Simulation summary

With MACE-MPA-0 (machine-learned potential), we obtain for fluorite HfO2 a volume of 10.9 Å³/atom. Measurements on HfO2 (Fm-3m) find a volume of 11.15 Å³/atom (diffraction). Calculations on ordered PtGe0.25Si0.75 (space group Cmc21) (+1% (001) biaxial strain) with PET-OMAD-S (machine-learned potential) yield an energy relative to the unstrained cell of 1.978 meV/atom and a mean in-plane stress, positive in tension of 2.010 GPa.